Simulation summary

Crystal	Symmetry	Case	expt.	Functional	Result
CH₃BrClF	Pnma, no. 62	-	-	TASK	calculated smallest direct gap 3.445 eV
As₂BaNa₄	R3̄m, no. 166	biaxially strained by +1% in the (101̄0) plane	-	GLLB-SC	calculated smallest direct gap 2.006 eV
C4H12Cl2PtS2	P21/c	at 1 GPa	-	ωB97X	calculated smallest direct gap 9.251 eV
ZnSiO3	R3c	-	-	DFT-r2SCAN	calculated smallest direct gap 4.575 eV
CuNCO	Cm	+2.4% uniaxial strain along [010]	-	DFT-HSE06	calculated smallest direct gap 4.360 eV
CrS₂	Fmm2, no. 42	-	-	HSE06+D3(BJ)	calculated smallest direct gap 1.317 eV; median ħω of optical transitions 3.497 eV
Ca₄O₈SiTi	Cmmm, no. 65	-	-	DFT-HSE06	calculated smallest direct gap 4.465 eV
AsInNa	C2/m, no. 12	-	-	DFT-HSE06	calculated smallest direct gap 0.778 eV
Be₂Cd₄HgMgTe₈	Imm2, no. 44	+2.4% shear, axes [001] and [010]	-	DFT (LDA)	calculated smallest direct gap 0.698 eV
C3H5I5NNb	Pna21	-	-	HISS	calculated smallest direct gap 1.917 eV
Fr₄HgP₂	R3̄m, no. 166	-	-	DD-RSH-CAM	calculated smallest direct gap 1.645 eV
C₆H₁₁NSe₅	P1, no. 1	-	-	r²SCAN+D3(BJ)	calculated smallest direct gap 1.659 eV
ScSbSe3	-	sheet	-	LAK	calculated smallest direct gap 1.687 eV
S₃Zr	P2₁/m, no. 11	+6.75% shear, axes [001] and [010]	unstrained S3Zr (ZrSe3 type, P21/m): smallest direct gap = 2.57 eV (single crystal, E perpendicular to b, optical absorption)	SCAN+rVV10	calculated smallest direct gap 1.483 eV
C₂CsCu	P4₂/mmc, no. 131	-	-	evGW0@r²SCAN	calculated smallest direct gap 3.017 eV
C₈O₄Se₂	Pnnm, no. 58	-	-	DFT-r2SCAN	calculated smallest direct gap 1.433 eV
CuLi₂S₄Sb	Pc, no. 7	(001) plane strained biaxially by +2%, remaining dimensions unchanged	-	DFT-HSE06	calculated smallest direct gap 2.056 eV; median ħω of optical transitions 6.541 eV
ordered Si₀.₂Ge₀.₈	R3̄m, no. 166	4.5 GPa	Si0.2Ge0.8 (hexagonal (lonsdaleite, 2H) random alloy, P63/mmc): band gap = 0.57 eV (nanostructure, 4 K, photoluminescence)	DFT-PBEsol	calculated smallest direct gap 0.408 eV
Ga7AlSe8	P3m1	-	-	vdW-DF2	calculated smallest direct gap 0.192 eV
Ba₂CaS₄Sr	P2/m, no. 10	-	-	DFT-HSE06	calculated smallest direct gap 3.165 eV; mh* (harmonic average over directions) 0.551 mₑ
FeGa₃	P4₂/mnm, no. 136	-	-	DFT-HSE06	calculated smallest direct gap 1.554 eV
BrI₂PbTl	Pmmm, no. 47	1.5 GPa	-	HSE06@PBE	calculated smallest direct gap 1.801 eV
AlGaIn₆N₈	P3m1, no. 156	biaxially strained by +1.2% in the (0001) plane	-	HSE06@PBE	calculated smallest direct gap 1.235 eV
LiICl2	P63/mmc	at 1 GPa	-	DFT-r2SCAN	calculated smallest direct gap 0.886 eV